DFT results

Formula  Space group  measured  Method  V/N [Å³/atom]
BaCu3SbO5  C2/c  -  DFT-r2SCAN  15.8
monoclinic FeSnSe₃  P2₁/m  -  r2SCAN+rVV10  24.3
hexagonal MoMnIr₆  P6̄m2  -  DFT-r2SCAN  14.2
orthorhombic NaBiTc₂O₆  Pmn2₁  -  r2SCAN+rVV10  11.7
Y7B3  R-3m  -  DFT-r2SCAN  26.7
orthorhombic Cu₂RuO₅  Immm  -  DFT-r2SCAN  11.3
monoclinic LiAlB₄C₄  C2/m  -  DFT-r2SCAN  8.9
triclinic Ba₃WInP₄  P1̄  -  DFT-r2SCAN  29.0
tetragonal RbFeSiO₄  I4̄  -  r2SCAN+U  17.1
U3N5  P21/c  -  DFT-r2SCAN  14.2
Os2HfSi  Fm-3m  -  r2SCAN+rVV10  14.7
trigonal MnFe₂O₄  P3m1  MnFe2O4 (Fd-3m): volume = 10.96 Å³/atom (diffraction)  r2SCAN+U+rVV10  11.6